{"formula": "LaCuZn2", "sg": "R3m", "xc": "r2SCAN meta-GGA", "volume per atom [Å3/atom]": 20.2}
{"formula": "kesterite Cu2ZnGeTe4", "xc": "PET-OMat-S (machine-learned potential)", "volume per atom [Å3/atom]": 28.0}
{"formula": "stibnite-type Bi2S3", "case": "-0.8% uniaxial strain parallel to [001]", "xc": "rVV10", "volume per atom [Å3/atom]": 25.9, "experimental value": "unstrained Bi2S3 (Pnma): volume 25.11 Å³/atom (diffraction)"}
{"formula": "ordered H2Mg0.5Cd0.5O2", "sg": "P1", "xc": "r2SCAN meta-GGA", "volume per atom [Å3/atom]": 8.9}
{"formula": "ordered MgLaAgSi0.5Ge1.5", "sg": "C2", "xc": "DFT-LDA", "volume per atom [Å3/atom]": 20.2}
{"formula": "Nb3Rh", "sg": "Pm-3n", "case": "+2% biaxial strain in the (111) plane", "xc": "HSE06 hybrid DFT", "volume per atom [Å3/atom]": 17.1, "experimental value": "unstrained Nb3Rh (Pm-3n): volume 16.73 Å³/atom (diffraction)"}
{"formula": "HfTiZn", "sg": "P4/nmm", "xc": "MS-PBEl", "volume per atom [Å3/atom]": 18.0}
{"formula": "Sr2CuAl", "sg": "R3m", "xc": "r2SCAN+rVV10", "volume per atom [Å3/atom]": 34.0}
{"formula": "cubic BaTiO3", "xc": "DFT (PBEsol)", "volume per atom [Å3/atom]": 12.5, "experimental value": "volume 12.89 Å³/atom (diffraction)"}
{"formula": "ordered Mg0.2Cd0.2Zn0.6Se", "sg": "R3m", "xc": "DFT (PBEsol)", "volume per atom [Å3/atom]": 24.2}
{"formula": "CaCu2", "sg": "Imma", "xc": "MACE-MPA-0 (machine-learned potential)", "volume per atom [Å3/atom]": 18.9}
{"formula": "W2CSe2", "sg": "R-3m", "xc": "SCAN+rVV10", "volume per atom [Å3/atom]": 17.0}
{"formula": "MoCu", "sg": "Amm2", "xc": "r2SCAN meta-GGA", "volume per atom [Å3/atom]": 13.8}
{"formula": "YSc2AlN4", "sg": "R-3m", "case": "(10-10) plane strained biaxially by +1.6%", "xc": "r2SCAN meta-GGA", "volume per atom [Å3/atom]": 11.6}
{"formula": "V2Cr3", "sg": "I4/mmm", "xc": "MACE-MPA-0 (machine-learned potential)", "volume per atom [Å3/atom]": 12.4}
{"formula": "TiNb4", "sg": "C2/m", "xc": "DFT (PBEsol)", "volume per atom [Å3/atom]": 17.3}